Computed values

Within GW (G0W0 from PBE), Ge2As2Te5 (space group P-3m1) (at 0.5 gigapascals) (remark: doubtful: the step to a band edge, which was taken from another method's bands, may not hold here) is found to have a calculated smallest valence-to-conduction band gap at the same k-point of 0.387 eV.
Within MS2, cubic ZrOS is found to have a calculated smallest valence-to-conduction band gap at the same k-point of 3.495 eV.
Within rev-vdW-DF2, skippenite (Bi2Se2Te) is found to have a calculated smallest valence-to-conduction band gap at the same k-point of 0.516 eV. In experiments on Bi2Se2Te (alloy, R-3m), the band gap is 0.25 eV (ARPES at 10-80 K).
GeSiO4 (space group P-42_1m) (+2% biaxial strain parallel to (001)) was studied in HSE06@PBE, where its calculated smallest valence-to-conduction band gap at the same k-point equals 4.731 eV.
Ga2GeSiO7 (space group Cm) was studied in revTPSS, where its calculated smallest valence-to-conduction band gap at the same k-point equals 2.939 eV.
chalcopyrite CuGaSe2 (-1% uniaxial strain parallel to [001]) was studied in HSE06 hybrid DFT, where its calculated smallest valence-to-conduction band gap at the same k-point equals 1.359 eV. In the lab, unstrained CuGaSe2 (chalcopyrite, I-42d) shows a band gap of 1.7 eV (298 K).
rhombohedral BaTiO3 (space group R3m) (-0.8% uniaxial strain along [0001]) was studied in GW (G0W0 from LDA), where its calculated smallest valence-to-conduction band gap at the same k-point equals 4.225 eV. When unstrained BaTiO3 (tetragonal, P4mm) is measured, the smallest direct gap is 3.13 eV (single crystal, 298 K, from k^2 extrapolation, optical absorption edge).
NaCa2LaTi4O12 (space group P-42m) ((100) biaxial strain, ε∥ = +1.6%, ε⊥ = 0) was studied in r2SCAN meta-GGA, where its calculated smallest valence-to-conduction band gap at the same k-point equals 2.201 eV.
Mg7ZnO8 (space group P2/m) (-3% biaxial strain parallel to (010)) was studied in r2SCAN meta-GGA, where its calculated smallest valence-to-conduction band gap at the same k-point equals 4.664 eV.
Within HSE06@PBE, Hf3Sn3N8 (space group P-6) (at 10 gigapascals) is found to have a calculated smallest valence-to-conduction band gap at the same k-point of 2.035 eV.
SnSi7 (space group P-43m) was studied in GW (G0W0 from PBE), where its calculated smallest valence-to-conduction band gap at the same k-point equals 0.693 eV.
SrGa2Se4 (space group Cccm) was studied in GLLB-SC, where its calculated smallest valence-to-conduction band gap at the same k-point equals 3.270 eV.
W2Mo2S7Se (space group P3m1) (-0.5% biaxial strain in the (0001) plane) was studied in HSE06@PBE, where its calculated smallest valence-to-conduction band gap at the same k-point equals 2.118 eV.
Within DFT (PBE), CdSn2O5 (space group Cmcm) is found to have a calculated smallest valence-to-conduction band gap at the same k-point of 0.568 eV.
LiScO2 (space group P4_12_12) was studied in r2SCAN meta-GGA, where its calculated smallest valence-to-conduction band gap at the same k-point equals 4.867 eV.
Zn2SSe (space group P3m1) (+1.2% biaxial strain parallel to (0001)) was studied in HSE06@PBE, where its calculated smallest valence-to-conduction band gap at the same k-point equals 2.549 eV.
Y2GeSiO7 (space group Cm) (+3% uniaxial strain parallel to [001]) was studied in r2SCAN meta-GGA, where its calculated smallest valence-to-conduction band gap at the same k-point equals 5.116 eV.
Within LDA+SOC, HfPtS4 (space group P3m1) (keeping the HfSnS4 lattice) is found to have a calculated smallest valence-to-conduction band gap at the same k-point of 1.315 eV.
Na3SI (space group Pm-3m) (relaxed from the R32 structure) was studied in PBEsol+D3, where its calculated smallest valence-to-conduction band gap at the same k-point equals 2.542 eV.
RuOS (space group Pmn21) (-0.8% biaxial strain in the (001) plane) was studied in DFT (PBEsol), where its calculated smallest valence-to-conduction band gap at the same k-point equals 1.330 eV.
ScAlN2 (space group P4/mmm) (-2.4% biaxial strain parallel to (100)) was studied in HSE06 hybrid DFT, where its calculated smallest valence-to-conduction band gap at the same k-point equals 1.591 eV.
Within r2SCAN meta-GGA, Ca5CdO6 (space group Cm) is found to have a calculated smallest valence-to-conduction band gap at the same k-point of 2.959 eV.
ilmenite-type ZnSiO3 (space group R-3) was studied in PBE0@PBE, where its calculated smallest valence-to-conduction band gap at the same k-point equals 6.853 eV.
Within HSE06@PBE, SrZrO3 (space group Imma) (+3.6% shear strain between [010] and [001]) is found to have a calculated smallest valence-to-conduction band gap at the same k-point of 5.612 eV.